First-principles data

cubic KUOsO6 in No. 216
functional: r2SCAN
average volume per atom: 14.5 A^3/atom

CsCl-type LiPd in Pm-3m
functional: PBE
average volume per atom: 13.4 A^3/atom
measured: volume = 13.31 Å³/atom (diffraction)

tetragonal Ba2SrWO6 in No. 87
functional: r2SCAN
average volume per atom: 15.8 A^3/atom

trigonal sodium antimony hexafluoride in No. 149
functional: HSE06
average volume per atom: 15.5 A^3/atom
measured: NaSbF6 (Fm-3m): volume = 17.13 Å³/atom (diffraction)

monoclinic Rb2Mn3O4 in No. 15
functional: r2SCAN
average volume per atom: 15.8 A^3/atom

monoclinic Sr2LaBiO6 in No. 14
functional: PBE
average volume per atom: 16.3 A^3/atom

spinel nickel cobalt sulphide
functional: r2SCAN
average volume per atom: 14.4 A^3/atom

monoclinic Cs3EuBr3Cl2 in No. 7
functional: PBE
average volume per atom: 52.9 A^3/atom

cubic nickelous chloride in No. 227
functional: r²SCAN+U
average volume per atom: 20.3 A^3/atom
measured: NiCl2 (R-3m): volume = 20.31 Å³/atom (diffraction)

monoclinic Sm30O44(O2) in No. 8
functional: r2SCAN
average volume per atom: 14.9 A^3/atom

tetragonal UIr2Ge2 in No. 129
functional: PBE
average volume per atom: 18.0 A^3/atom

rhombohedral La2MgReO6 in No. 148
functional: r2SCAN
average volume per atom: 12.5 A^3/atom

tetragonal Mg3NiO4 in No. 139
functional: r²SCAN+U
average volume per atom: 9.3 A^3/atom

monoclinic WNi2Os3 in No. 11, spin polarisation off
functional: PBE
average volume per atom: 13.4 A^3/atom

orthorhombic Li2CdGe in No. 59
functional: r2SCAN
average volume per atom: 16.7 A^3/atom

rhombohedral CaHg6F8 in No. 166
functional: r²SCAN+rVV10
average volume per atom: 18.6 A^3/atom